First-principles data

When Pb2LiF5 in No. 12 is calculated with DFT-HSE06, the calculated band-gap energy is 5.2 eV.

When rock-salt BaO in No. 225 is calculated with DFT-HSE06, the calculated band-gap energy is 3.3 eV. As measured, it has a band gap of 4.2 eV (single crystal).

When NaNi2Si2 in I4/mmm is calculated with DFT-r2SCAN, the calculated band-gap energy is 0.0 eV.

When GaTlCl4 in No. 121 is calculated with DFT-HSE06, the calculated band-gap energy is 5.3 eV.

We ran DFT-HSE06 on B20 RuGe and found that its calculated band-gap energy is 0.6 eV. In the lab, it shows a band gap of 0.15 eV (B20 cubic, ceramic, electrical resistivity).

We ran DFT-HSE06 on KHf2N3 in P-3m1 and found that its calculated band-gap energy is 2.8 eV.

When Ni4ScDy in No. 216 is calculated with DFT-r2SCAN (remark: 4f levels left out), the calculated band-gap energy is 0.0 eV.

We ran DFT-HSE06 on Na5K2O2Cl3 in No. 139 and found that its calculated band-gap energy is 3.5 eV.

We ran r2SCAN+rVV10 on Cs3ScBr6 in C2/c and found that its calculated band-gap energy is 3.6 eV.

We ran DD-r2SCANH on Mg4PCl5 in No. 12 and found that its calculated band-gap energy is 4.1 eV.

We ran r2SCAN+rVV10 on Sn13Rh8Te12 in No. 148 and found that its calculated band-gap energy is 0.0 eV.

When Bi2Ca2Sr in No. 164 is calculated with DFT-HSE06, the calculated band-gap energy is 1.4 eV.

When BiMn2O6 in P-31m is calculated with r2SCAN+U, the calculated band-gap energy is 0.5 eV.

We ran DFT-HSE06 on ScNbN2Br2 in P2/c and found that its calculated band-gap energy is 2.5 eV.

We ran DD-r2SCANH with spin-orbit coupling on BiAsO4 in I41/a and found that its calculated band-gap energy is 4.5 eV.

We ran r2SCAN+rVV10 on TiInSeBr5 in No. 10 and found that its calculated band-gap energy is 1.6 eV.

We ran DFT-PBEsol on full-Heusler TiFe2Si and found that its calculated band-gap energy is 0.3 eV. When TiFe2Si (full Heusler L2_1, Fm-3m) is measured, the band gap is 0.4 eV (film, 300 K, optical absorption).

We ran DFT-HSE06 on Ca2P2F13Cl in No. 2 and found that its calculated band-gap energy is 7.5 eV.

When AlSrLi3S4 in No. 11 is calculated with DFT-HSE06, the calculated band-gap energy is 4.3 eV.

When Ta3N5 in No. 12 is calculated with DFT-r2SCAN, the calculated band-gap energy is 2.1 eV.

When LuTeBr in No. 59 is calculated with an optimally tuned hybrid with spin-orbit coupling, the calculated band-gap energy is 2.4 eV.

We ran DFT-HSE06 on CaNaAs in No. 216 and found that its calculated band-gap energy is 2.4 eV.

We ran DFT-r2SCAN on BaRbF3 in No. 62 and found that its calculated band-gap energy is 6.5 eV.

We ran DFT-HSE06 on TlBF6 in No. 4 and found that its calculated band-gap energy is 3.8 eV.